Crystal, Symmetry, System, Theory, Remark, Result, experimental value
LiAsO2 (lithium metaarsenite), P2_1/m, -, DFT (LDA), doubtful: it relaxed to a cell whose proportions differ from the given one's by over 8%, calculated VBM–CBM gap 2.27 eV, -
cubic Heusler Mn3Ge, -, -, DFT-PBEsol, doubtful, atomic volume 11.4 Å3/atom, -
Co1 Fe14 Pt1, I4/mmm, -, SCAN+rVV10, -, density of states within about 0.4 eV of the Fermi energy 0.567 states/eV per atom; spin polarization around the Fermi energy -33.10 %; largest atomic spin magnetic moment 2.713 μB, -
Ag1 Ta2, Fmmm, lattice parameters set to Ta2Zn values, DFT-PBEsol, -, isotropic aggregate V_S 2.096 km/s; Debye characteristic temperature from elastic data 275.9 K, -
matlockite-type BaFI, P4/nmm, -, r2SCAN+D4, -, calculated E_g (direct) 4.345 eV, -
Ag2 S4 Sn1 Zn1, I222, -, DFT-HSE06, -, ΔH_f -0.43 eV per atom, -
Mg6 Sc1 Y1, P4/mmm, -, DFT-r2SCAN, -, calculated density 2.415 g/cm3; average distance from each atom to its closest neighbor 3.199 Å; cell length a 4.590 Å; c 9.129 Å; mean Mg-site bond distance (CN = 12) 3.240 Å, -
Au1 Cu2 Ge1 Te4, I-42m, "biaxial ε_∥ = +3%, (001) plane", DFT-r2SCAN, -, atomic volume 27.9 Å3/atom, -
C5H8Se3, C2/c, -, rVV10, -, ΔH_f 0.00 eV per atom, -
zircon (ZrSiO4), -, -, SevenNet-0 (machine-learned potential), -, atomic volume 11.3 Å3/atom, volume 10.94 Å³/atom (diffraction)
Al1 Cu2 Ti1, P6_3/mmc, "biaxial ε_∥ = +1.5%, (0001) plane", EAM (force field), -, ΔE vs. the undeformed cell 3.561 meV/atom; mean in-plane normal stress in the tension-positive convention 2.394 GPa, -
VCo2Sn, Fm-3m, -, HSE12s, doubtful: the cell isn't fully relaxed, magnetic moment 1.59 Bohr magnetons per atom, saturation moment per atom 0.302 μB (L2_1 Heusler)